DFT results

Task: estimate the r2SCAN result for tetragonal Ni2Pd3H (I4/mmm, no. 139).
Answer: volume 11.5 Å³ per atom

Task: estimate the r²SCAN+U result for triclinic CoMnF6 (P-1, no. 2).
Answer: volume 11.9 Å³ per atom

Q: What does r2SCAN give for trigonal V9Ni2Si (P-3c1, no. 165)?
A: The volume is 12.5 Å³ per atom.

Task: estimate the r²SCAN+rVV10 result for trigonal Mo3PN4 (P3m1, no. 156).
Answer: density 7.44 g/cm³, energy above competing phases 28 meV/atom, cohesive energy 5.70 eV/atom and states at Fermi level 0.24 per eV per atom

Q: What does r²SCAN+rVV10 give for rhombohedral BaTi(BO3)2 (barium titanium borate) (R-3, no. 148)?
A: The energy of formation is -3.09 eV per atom.

Q: What does r2SCAN give for Cs4BaI6 (R-3c)?
A: The density is 3.91 g/cm³, the energy above competing phases is 9 meV/atom and the cohesive energy is 2.98 eV/atom.

Q: What does r2SCAN give for Ba2GeSiP4 (P41212)?
A: The density is 4.07 g/cm³, the energy above competing phases is 24 meV/atom and the cohesive energy is 4.09 eV/atom.

Q: What does r2SCAN give for monoclinic Ca2Fe2TaN5 (P2_1/c, no. 14)?
A: The volume is 14.0 Å³ per atom.

Task: estimate the r²SCAN+rVV10 result for monoclinic Mg2Ti2Se5 (C2/m, no. 12).
Answer: volume 21.0 Å³ per atom

Q: What does r2SCAN give for tetragonal TiVFe2Ru4 (P4/mmm, no. 123)?
A: The net moment is 1.14 μB per atom.

Task: estimate the r2SCAN result for monoclinic Mn2VO5 (C2/c, no. 15).
Answer: bulk modulus 117 GPa

Q: What does r2SCAN give for Sc8FeRu3Cd4 (Pm-3m)?
A: The density is 6.48 g/cm³, the energy above competing phases is 64 meV/atom, the cohesive energy is 4.15 eV/atom and the states at Fermi level is 0.50 per eV per atom.

Q: What does r2SCAN give for triclinic IrSiO4 (P1, no. 1)?
A: The density is 6.71 g/cm³, the energy above competing phases is 79 meV/atom, the cohesive energy is 5.76 eV/atom and the states at Fermi level is 0.21 per eV per atom.

Q: What does r²SCAN+U give for tetragonal CaCu4Mn2O8 (I4/mmm, no. 139)?
A: The density is 4.42 g/cm³ and the energy above competing phases is 143 meV/atom.

Task: estimate the r2SCAN result for cubic Fe2TaSn (Fm-3m, no. 225).
Answer: largest atomic moment 1.92 μB, magnetisation 0.00 T, size of the spin polarisation at Fermi level 0.00 % and lead of parallel spins over the best other order -167.4 meV per magnetic atom

Task: estimate the PBEsol result for CsCl-type TiZn.
Answer: energy of formation -0.21 eV per atom

Q: What does r2SCAN give for monoclinic BiRuO3F (Cc, no. 9)?
A: The volume is 13.0 Å³ per atom.

Measurements on BeO (bromellite, P63mc) find a formation enthalpy of -145.7 kcal/mol, or -3.159 eV/atom.
Q: What does r2SCAN give for BeO (P63/mmc)?
A: The energy of formation is -2.85 eV per atom.

Task: estimate the r2SCAN result for rhombohedral Zn2Co3IrS8 (11-23) (R-3m, no. 166) (without spin polarization) (remark: may be polar).
Answer: surface energy 1.10 J/m²

Task: estimate the r2SCAN result for monoclinic Ti2TcO6 (001) (P2/m, no. 10).
Answer: ionization potential 6.34 eV

Q: What does r2SCAN give for Y6Fe3Ni (R-3m)?
A: The shear modulus is 24 GPa and the Young's modulus is 61 GPa.

In experiments on Mg2SiO4 (Pnma), the volume is 10.37 Å³/atom (295 K, diffraction).
Q: What does r2SCAN give for orthorhombic Mg2SiO4 (magnesium orthosilicate) (Pnma, no. 62)?
A: The volume is 9.2 Å³ per atom.

Q: What does r2SCAN give for tetragonal Ga2TaO3 (P4/nmm, no. 129)?
A: The theoretical band gap is 0.00 eV.

Q: What does r2SCAN give for tetragonal CaNiAu5As3 (I4mm, no. 107)?
A: The energy of formation is -0.20 eV per atom.

Q: What does r²SCAN+rVV10 give for TiRuTeO7 (P21/c)?
A: The volume is 10.8 Å³ per atom.

Task: estimate the r2SCAN result for orthorhombic VCr2P3 (Pnma, no. 62) (without spin polarization).
Answer: density 5.53 g/cm³, cohesive energy 4.21 eV/atom and states at Fermi level 0.849 per eV per atom

Task: estimate the r²SCAN+U result for rhombohedral CuFeRh2O5 (R3m, no. 160).
Answer: energy of formation -1.11 eV per atom

Task: estimate the r2SCAN result for Rh7IrAl8 (R3m).
Answer: energy of formation -0.89 eV per atom

Experiment gives SiC (P63mc) a volume of 10.34 Å³/atom (diffraction).
Task: estimate the r2SCAN result for 2H-silicon carbide (P6_3mc, no. 186).
Answer: volume 10.3 Å³ per atom

Task: estimate the r2SCAN result for orthorhombic LiHgPb2 (Cmmm, no. 65).
Answer: energy of formation -0.18 eV per atom

Task: estimate the r²SCAN, with a whole hole result for orthorhombic Co5AlSi2 (Immm, no. 71) (element: Si, hole: whole) (remark: may be 1 to 2 eV off in a magnet with no gap).
Answer: first inflection of the Si K edge with a whole hole 1840.8 eV, first peak of the Si K edge with a whole hole 1844.8 eV and tallest peak of the Si K edge with a whole hole 1844.8 eV

Q: What does r²SCAN+U give for trigonal Na2Mn3O4 (P-3m1, no. 164)?
A: The largest atomic moment is 3.92 μB, the magnetisation is 0.00 T and the lead of parallel spins over the best other order is -244 meV per magnetic atom.